First-principles data

When (NH4)2(H3PO4)(SO4) (Pc, #7) is calculated with HSE, the calculated band-gap energy is 7.29 eV.

When MnSn (P4/nmm, #129) (double counting: fixed, bands: r2scan, kelvin: 600) is calculated with r2SCAN+DMFT at 600 K with a fixed double counting, paramagnetic, the band gap of the paramagnetic state from DMFT is 0.0 eV, the local magnetic moment at long times in dynamical mean-field theory is 3.37 μ_B and the maximum DMFT instantaneous local moment √⟨m_z²⟩ is 3.55 μ_B.

When Cd2ZnO3(101) (Imm2, #44) is calculated with r²SCAN, the surface energy is 1.17 J/m^2.

We ran r2SCAN+rVV10 on AcN (P63mc) and found that its bulk modulus K is 81 GPa.

We ran r2SCAN+U on MnB2O4 (P21/c, #14) and found that its mass per unit volume is 4.00 g/cm³ and its energy relative to competing phases is 20 meV atom⁻¹.

When Ca2Sb (I4/mmm, #139) is calculated with r²SCAN, the average volume per atom is 31.6 A^3/atom. In experiments on Ca2Sb (I4mm), the volume is 30.04 Å³/atom (diffraction).

When Sr3CdS4 (Pmmm, #47) is calculated with HSE, the calculated band-gap energy is 2.77 eV.

We ran r²SCAN on Sn4S5 (C2/m) and found that its bulk modulus K is 18 GPa.